Simulation summary

With DFT (PBEsol), we obtain for monoclinic Nb$_{2}$Ni$_{7}$ [C2/m] (+3% shear deformation between [100] and [010]) a DOS near E$_{F}$ (about ±0.2 eV) of 0.764 states/eV per atom, a strain energy per atom of 3.922 meV atom⁻¹ and a shear stress of 3.556 GPa. Calculations on orthorhombic LiAgInTaTe$_{4}$ [P222] with DFT (r2SCAN) yield a DOS near E$_{F}$ (about ±0.2 eV) of 0.347 states/eV per atom. With DFT (r2SCAN), we obtain for Ni2AuTe6 [P-31m] a DOS near E$_{F}$ (about ±0.2 eV) of 0.522 states/eV per atom. Calculations on MoCo2Cu [I4/mmm] with LDA (VWN) yield a DOS near E$_{F}$ (about ±0.2 eV) of 0.634 states/eV per atom and an average electron speed at the Fermi level of 3.531 10⁵ m/s. With mBEEF, we obtain for LuCoC2 [P4/nmm] a DOS near E$_{F}$ (about ±0.2 eV) of 0.174 states/eV per atom. Calculations on ZrIr2Au [P4/mmm] (-2% uniaxial strain along [001]) with DFT (PBEsol) yield a DOS near E$_{F}$ (about ±0.2 eV) of 0.713 states/eV per atom, an average electron speed at the Fermi level of 3.610 10⁵ m/s, a strain energy per atom of 4.759 meV atom⁻¹ and a stress along the uniaxial loading direction (positive for tension) of -4.827 GPa. With BLYP, we obtain for CrHf2NbN4 [C2/m] (on the lattice of CrTi2NbN4) a DOS near E$_{F}$ (about ±0.2 eV) of 0.399 states/eV per atom, a DOS spin polarization near E$_{F}$ of 5.59 % and a highest spin magnetic moment among all atomic sites of 1.103 Bohr magnetons. As measured, unstrained Ni (Fm-3m) has an ordered moment of 0.6 μB (for Ni, reduced to saturation at 0 K). With TPSS, we obtain for γ-nickel (+0.75% uniaxial strain parallel to [111]) a DOS near E$_{F}$ (about ±0.2 eV) of 1.534 states/eV per atom, an average electron speed at the Fermi level of 2.939 10⁵ m/s, a DOS spin polarization near E$_{F}$ of -78.93 %, a highest spin magnetic moment among all atomic sites of 0.658 Bohr magnetons, a strain energy per atom of 0.529 meV atom⁻¹ and a stress along the uniaxial loading direction (positive for tension) of 2.689 GPa. Calculations on Sc2Y2GaP5 [R-3m] with DFT (LDA) yield a DOS near E$_{F}$ (about ±0.2 eV) of 0.179 states/eV per atom. Calculations on orthorhombic Y$_{4}$Al$_{5}$Zn [Amm2] (+1% uniaxial strain parallel to [100]) with DFT (LDA) yield a DOS near E$_{F}$ (about ±0.2 eV) of 0.826 states/eV per atom. With DFT (r2SCAN), we obtain for cubic UNi$_{4}$In [F$\bar{4}$3m] a DOS near E$_{F}$ (about ±0.2 eV) of 1.194 states/eV per atom, a DOS spin polarization near E$_{F}$ of 32.78 % and a highest spin magnetic moment among all atomic sites of 1.720 Bohr magnetons. Calculations on A15 Nb3Si [Pm-3n] (-2.25% biaxial strain in the (001) plane) with DFT (PBEsol) yield a DOS near E$_{F}$ (about ±0.2 eV) of 1.152 states/eV per atom and an average in-plane stress (tensile positive) of -9.070 GPa. With DFT (r2SCAN), we obtain for tetragonal Zr$_{2}$CrAg [P4/mmm] a DOS near E$_{F}$ (about ±0.2 eV) of 0.944 states/eV per atom and an average electron speed at the Fermi level of 3.178 10⁵ m/s. Calculations on tetragonal SrHg$_{4}$Ge$_{3}$ [P4/mmm] with optB88-vdW yield a DOS near E$_{F}$ (about ±0.2 eV) of 0.282 states/eV per atom. With DFT (r2SCAN), we obtain for V5WRu4 [P4/mmm] a DOS near E$_{F}$ (about ±0.2 eV) of 1.166 states/eV per atom, a VRH shear modulus G of 107.4 GPa, a Hill Young's modulus E$_{H}$ of 284.4 GPa, a C11 of 417.6 GPa, a C12 of 194.5 GPa and a C13 of 195.5 GPa. Calculations on Co3Si [P63/mmc] (+2% uniaxial strain along [0001]) with DFT (r2SCAN) yield a DOS near E$_{F}$ (about ±0.2 eV) of 0.919 states/eV per atom, a strain energy per atom of 5.719 meV atom⁻¹ and a stress along the uniaxial loading direction (positive for tension) of 8.808 GPa. With HSE03+SOC, we obtain for tetragonal Hf$_{4}$Ru$_{3}$Zn [P4/mmm] a DOS near E$_{F}$ (about ±0.2 eV) of 0.156 states/eV per atom. Calculations on orthorhombic Sr$_{2}$Fe$_{4}$GeP$_{3}$ [Amm2] (+0.75% shear deformation between [100] and [010]) with DFT (r2SCAN) yield a DOS near E$_{F}$ (about ±0.2 eV) of 0.535 states/eV per atom, a strain energy per atom of 0.234 meV atom⁻¹ and a shear stress of 0.608 GPa. With DFT (r2SCAN), we obtain for hexagonal LaZnGe [P6$_{3}$/mmc] a DOS near E$_{F}$ (about ±0.2 eV) of 0.620 states/eV per atom, a VRH shear modulus G of 58.34 GPa, a Hill Young's modulus E$_{H}$ of 139.9 GPa, a C11 of 172.0 GPa, a C12 of 42.78 GPa and a C13 of 38.47 GPa. With DFT (r2SCAN), we obtain for Ti2PtCuAl2 [P-6m2] (-2.4% uniaxial strain along [1-100], other dimensions held) a DOS near E$_{F}$ (about ±0.2 eV) of 0.820 states/eV per atom, a strain energy per atom of 7.939 meV atom⁻¹ and a stress along the uniaxial loading direction (positive for tension) of -7.226 GPa. With SCAN+rVV10, we obtain for rhombohedral Si$_{5}$CSn$_{4}$ [R3m] (under 3 GPa) a DOS near E$_{F}$ (about ±0.2 eV) of 0.064 states/eV per atom. Calculations on orthorhombic Zr$_{3}$Rh$_{2}$PdAlIn$_{2}$ [Amm2] (biaxially strained by +2% in the (001) plane, cell otherwise fixed) with BEEF-vdW yield a DOS near E$_{F}$ (about ±0.2 eV) of 0.576 states/eV per atom. Calculations on monoclinic MgCdHg$_{4}$P$_{4}$ [C2/m] with vdW-DF-cx (remark: doubtful: the average over energy may be far from the value at the Fermi level itself, and can even change the other way) yield a DOS near E$_{F}$ (about ±0.2 eV) of 0.165 states/eV per atom. Calculations on monoclinic Ga$_{4}$N$_{2}$PAs [Cm] with DFT (PBEsol) yield a DOS near E$_{F}$ (about ±0.2 eV) of 0.114 states/eV per atom.